Calculated properties

- hexagonal MgZnO2 in P-6m2: DFT-PBE theoretical smallest direct gap 1.903 eV [measured: MgZnO2 (alloy, P63mc): band gap 4.5 eV (film)]
- orthorhombic SrSnS3 in Pnma: DFT-PBEsol theoretical smallest direct gap 0.999 eV
- (11-20) rhombohedral perovskite LaAlO3 surface, 8.0 Å thick film: DFT-r2SCAN theoretical smallest direct gap 4.393 eV [measured: bulk LaAlO3 (perovskite, R-3c): band gap 5.6 eV]
- tetragonal PbSnO2 in P4mm, 2D sheet, 2 layers thick: rev-vdW-DF2 theoretical smallest direct gap 1.108 eV
- wurtzite AlP in P63mc, (11-20) surface, 3.9 Å film: HSE06@PBE theoretical smallest direct gap 3.213 eV [measured: bulk AlP (F-43m): smallest direct gap 3.6 eV (298 K, at zone centre)]
- (010) orthorhombic PdSeS surface in Pca21, 5.7 Å thick film: DFT-PBEsol theoretical smallest direct gap 0.997 eV [measured: bulk PdSeS (alloy, Pbca): band gap 0.65 eV]
- trigonal SnGe2S3Se3 in P31m, 2D sheet, 3 layers thick: HSE06@PBE (remark: doubtful: the smearing may have much effect on the result) theoretical smallest direct gap 1.157 eV
- cubic SrF2 in Fm-3m: rSCAN theoretical smallest direct gap 7.460 eV
- beta-GaS in P63/mmc: HSE06@PBE theoretical smallest direct gap 2.531 eV [measured: smallest direct gap 3.05 eV (hexagonal)]
- (001) monoclinic Ge2Si surface in C2/c, H-capped slab of thickness 12.9 Å: HSE06@PBE theoretical smallest direct gap 1.465 eV
- monoclinic Ge2SSe in P21/m, 2D sheet, 1-layer slab: rev-vdW-DF2 theoretical smallest direct gap 1.392 eV [measured: bulk Ge2SSe (alloy, Pnma): smallest direct gap 1.38 eV (polarised absorption and photoreflectance)]
- BN in P-6m2, sheet, 1 layer: DFT-HSE06 theoretical smallest direct gap 6.075 eV [measured: BN (hexagonal (layered), P63/mmc): smallest direct gap 6.42 eV (film, 300 K, photocurrent excitation spectroscopy)]